{"compound": "Se", "space_group": "P3121", "system": "biaxial ε_∥ = -1%, (0001) plane", "experimental value": "unstrained Se (P3221): volume = 27.10 Å³/atom (diffraction)", "method": "vdW-DF2", "volume [Å³ per atom]": 30.6}
{"compound": "ScLuO3", "space_group": "P3m1", "system": "+2.4% biaxial strain in the (0001) plane", "method": "SevenNet-0 (machine-learned potential)", "volume [Å³ per atom]": 12.2}
{"compound": "ordered In0.6Ga0.4Sb0.8As0.2", "space_group": "R3m", "method": "DFT-LDA", "volume [Å³ per atom]": 30.5}
{"compound": "Sr3Sn2O7", "space_group": "Cmcm", "experimental value": "volume = 14.12 Å³/atom (diffraction)", "method": "MACE-MPA-0 (machine-learned potential)", "volume [Å³ per atom]": 14.7}
{"compound": "InGaSe2", "space_group": "P4/mmm", "method": "vdW-DF-cx", "volume [Å³ per atom]": 22.8}
{"compound": "HfNbTi2O8", "space_group": "P-4m2", "method": "DFT (PBE)", "volume [Å³ per atom]": 10.6}
{"compound": "Ta2Cl", "space_group": "C2/m", "method": "PW91", "volume [Å³ per atom]": 18.2}
{"compound": "TaWC2", "space_group": "P4/mmm", "system": "biaxial ε_∥ = -1.2%, (001) plane", "method": "r2SCAN meta-GGA", "volume [Å³ per atom]": 10.5}
{"compound": "PtTe2", "space_group": "P-3m1", "experimental value": "volume = 24.43 Å³/atom (diffraction)", "method": "r2SCAN+rVV10", "volume [Å³ per atom]": 25.0}
{"compound": "K2Bi2Mn2O7", "space_group": "P-3m1", "method": "PBE+U", "volume [Å³ per atom]": 20.8}
{"compound": "ordered Pb2Hf0.5Zr0.5SnO6", "space_group": "Amm2", "system": "biaxial ε_∥ = +0.5%, (100) plane", "method": "DFT (PBEsol)", "volume [Å³ per atom]": 14.1}
{"compound": "CuNi2O3", "space_group": "C2/m", "method": "DFT (PBEsol)", "volume [Å³ per atom]": 8.9}
{"compound": "delafossite CuAlO2", "space_group": "R-3m", "experimental value": "volume = 10.04 Å³/atom (diffraction)", "method": "AM05", "volume [Å³ per atom]": 9.9}
{"compound": "TaWMoAs3", "space_group": "Amm2", "method": "DFT (PBEsol)", "volume [Å³ per atom]": 16.3}
{"compound": "La3Ti2N3O4", "space_group": "I-4m2", "system": "uniaxially strained by -1.5% along [001]", "method": "PET-OMAD-S+D3(BJ) (machine-learned potential)", "volume [Å³ per atom]": 12.8}
{"compound": "InTe", "space_group": "C2/m", "experimental value": "InTe (Fm-3m): volume = 29.22 Å³/atom (diffraction)", "method": "PBE+D3(BJ)", "volume [Å³ per atom]": 30.2}